Computed values

Crystal, Symmetry, Case, Theory, Remark, Result, experiment
Fe2Co2Pd3Ni, P2/m, -0.8% biaxial strain in the (001) plane, PW91, -, "near-Fermi-level density of states (DOS, window half-width ≈ 0.2 eV) 0.878 states/eV per atom; spin polarization P close to the Fermi level -69.76 %; maximum site-projected spin moment 3.048 μ_B; E_strained − E_unstrained 1.722 meV per atom; mean in-plane stress (negative in compression) -2.933 GPa", -
Zr5CN4, C2/m, +2% biaxial strain in the (001) plane, PBE, -, "near-Fermi-level density of states (DOS, window half-width ≈ 0.2 eV) 0.309 states/eV per atom; E_strained − E_unstrained 15.14 meV per atom; mean in-plane stress (negative in compression) 9.321 GPa", -
Mo2TiHfC4, C2/m, -3% axial strain in the [010] direction, r2SCAN+SOC, -, "near-Fermi-level density of states (DOS, window half-width ≈ 0.2 eV) 0.259 states/eV per atom", -
VTiCN, P3m1, -, LDA (VWN), -, "near-Fermi-level density of states (DOS, window half-width ≈ 0.2 eV) 0.960 states/eV per atom; average Fermi velocity 2.008 10⁵ m/s; maximum site-projected spin moment 0.000 μ_B", -
CdI2-type FeCl2, -, (0001) in-plane biaxial strain of -1%, rev-vdW-DF2, -, "near-Fermi-level density of states (DOS, window half-width ≈ 0.2 eV) 0.768 states/eV per atom; average Fermi velocity 1.556 10⁵ m/s; spin polarization P close to the Fermi level -100 %; maximum site-projected spin moment 3.492 μ_B; E_strained − E_unstrained 1.329 meV per atom; mean in-plane stress (negative in compression) -0.926 GPa", "unstrained FeCl2 (CdCl2 type, R-3m): ordered moment 4.5 μB (for Fe, extrapolated to 0 K)"
delta′-NbN, P63/mmc, -, r2SCAN+rVV10, -, "near-Fermi-level density of states (DOS, window half-width ≈ 0.2 eV) 0.294 states/eV per atom; average Fermi velocity 4.220 10⁵ m/s", -
rock-salt ScSe, Fm-3m, +2.4% axial strain in the [111] direction, WC, -, "near-Fermi-level density of states (DOS, window half-width ≈ 0.2 eV) 0.640 states/eV per atom; average Fermi velocity 6.169 10⁵ m/s; E_strained − E_unstrained 2.503 meV per atom; uniaxial stress (tension positive) 1.498 GPa", -
Ti4CN3, C2/m, +1.6% axial strain in the [100] direction, PBEsol, -, "near-Fermi-level density of states (DOS, window half-width ≈ 0.2 eV) 0.354 states/eV per atom; E_strained − E_unstrained 3.433 meV per atom; uniaxial stress (tension positive) 7.376 GPa", -
fcc Ir, Fm-3m, -, PBE, -, "near-Fermi-level density of states (DOS, window half-width ≈ 0.2 eV) 0.939 states/eV per atom; average Fermi velocity 7.757 10⁵ m/s; polycrystalline shear modulus in the Voigt-Reuss-Hill approximation 223.4 GPa; Young's modulus E in the Hill approximation 552.6 GPa; elastic stiffness coefficient c11 587.0 GPa; elastic stiffness coefficient c12 231.6 GPa", "shear modulus 209.6 GPa (polycrystal, 293 K), Young's modulus 528 GPa, C11 580 GPa (fcc, 298 K), C12 249 GPa (fcc)"
Sn8AuNi, C222, (001) in-plane biaxial strain of -2%, LDA, doubtful, "near-Fermi-level density of states (DOS, window half-width ≈ 0.2 eV) 0.370 states/eV per atom; E_strained − E_unstrained 9.395 meV per atom", -
RuFe, Pm-3m, -, PBEsol, doubtful, "near-Fermi-level density of states (DOS, window half-width ≈ 0.2 eV) 1.373 states/eV per atom", -
NiPt4Ge5, P3m1, -, revTPSS, -, "near-Fermi-level density of states (DOS, window half-width ≈ 0.2 eV) 0.443 states/eV per atom", -
Mn2SeTe, P-6m2, (0001) in-plane biaxial strain of +1.6%, PBE, doubtful, "near-Fermi-level density of states (DOS, window half-width ≈ 0.2 eV) 0.069 states/eV per atom", -
FeRuBi2O6, R3, (0001) in-plane biaxial strain of -1%, PBEsol, doubtful, "near-Fermi-level density of states (DOS, window half-width ≈ 0.2 eV) 0.676 states/eV per atom; spin polarization P close to the Fermi level 24.41 %", -
IrNiGe, P63/mmc, -, PBE, -, "near-Fermi-level density of states (DOS, window half-width ≈ 0.2 eV) 0.612 states/eV per atom", -
W3NbC2N2, Pmm2, -, PBEsol, -, "near-Fermi-level density of states (DOS, window half-width ≈ 0.2 eV) 0.228 states/eV per atom", -
MoNb3O6, R3, (0001) in-plane biaxial strain of +1%, LDA, -, "near-Fermi-level density of states (DOS, window half-width ≈ 0.2 eV) 0.690 states/eV per atom", -
Pb2FeLi6, P-62m, -, PBEsol, -, "near-Fermi-level density of states (DOS, window half-width ≈ 0.2 eV) 0.814 states/eV per atom; spin polarization P close to the Fermi level -65.41 %; maximum site-projected spin moment 2.772 μ_B", -
InBNSb, R3m, "+1.5% strain along [11-20], no Poisson relaxation", PBE+D4, -, "near-Fermi-level density of states (DOS, window half-width ≈ 0.2 eV) 0.126 states/eV per atom", -
WNbS4, P-6m2, -, LDA, -, "near-Fermi-level density of states (DOS, window half-width ≈ 0.2 eV) 0.448 states/eV per atom", -
RuCoAl2, P4/mmm, -, PBEsol, -, "near-Fermi-level density of states (DOS, window half-width ≈ 0.2 eV) 0.558 states/eV per atom; average Fermi velocity 3.947 10⁵ m/s", -
PbGePBi, R3m, -, AM05, -, "near-Fermi-level density of states (DOS, window half-width ≈ 0.2 eV) 0.394 states/eV per atom; average Fermi velocity 6.859 10⁵ m/s", -
FeCdO2, P4/mmm, under 4.5 GPa pressure, LAK, -, "near-Fermi-level density of states (DOS, window half-width ≈ 0.2 eV) 0.244 states/eV per atom; average Fermi velocity 4.226 10⁵ m/s; spin polarization P close to the Fermi level -54.34 %; maximum site-projected spin moment 3.532 μ_B", -
Pt2Co2SiSn3, Pm, using the Pt2Co2SiGe3 cell parameters, PBEsol, -, "near-Fermi-level density of states (DOS, window half-width ≈ 0.2 eV) 0.322 states/eV per atom", -